[HSE12s] TiNi2Al5 [I4/mmm], (100) surface, 9.8 Å film: calculated band gap = 0.00 eV
[r2SCAN] AuRb2Cs3Sb2 [R-3m]: calculated band gap = 1.40 eV
[rVV10] UO2Br [Cmcm] (remark: doubtful: the gap is so narrow that the bands may be crossed or inverted): calculated band gap = 0.05 eV
[HSE06] Zn4ZrHf [Immm]: calculated band gap = 0.00 eV
[HSE06] Pd2Te [I4/mmm], (001) surface, 4.1 Å film: calculated band gap = 0.00 eV
[r2SCAN] NiCo6Ti5(001) [Immm], 17.8-Å-thick slab: calculated band gap = 0.00 eV
[HSE06] HgZn4SeTe4 [P1]: calculated band gap = 1.62 eV
[HSE06] Pt3Pd2Zn4 [P-3m1]: calculated band gap = 0.00 eV
[HSE06] Co2NiAl [I-4m2], (100) surface, 9.1 Å film: calculated band gap = 0.00 eV
[PBEsol] FrSeO2F [P2_1/m]: calculated band gap = 3.54 eV
[LDA] Co2Si3, thin (0001)-oriented layer, roughly 9 angstroms thick: calculated band gap = 0.00 eV
[HSE06] In2Pd4LaMg(11-20) [R-3m], 9.1-Å-thick slab: calculated band gap = 0.00 eV
[r2SCAN] NiCo2V(0001) [R-3m], 6.0-Å-thick slab (remark: doubtful): calculated band gap = 0.00 eV
[PBEsol] fergusonite cerium niobate(010), 5.6-Å-thick slab: calculated band gap = 0.00 eV; vs observed: bulk CeNbO4 (monoclinic fergusonite, C2/c): band gap 3.25 eV (powder, 300 K, diffuse reflectance)
[vdW-DF3-opt2] TiNb4Ge3 [I4/mcm]: calculated band gap = 0.00 eV
[HSE06] Cu3Au-type Ni3Mn(311), 5.3-Å-thick slab: calculated band gap = 0.00 eV; vs observed: bulk Ni3Mn (ordered fcc, Pm-3m): band gap 0 eV (metallic, no gap)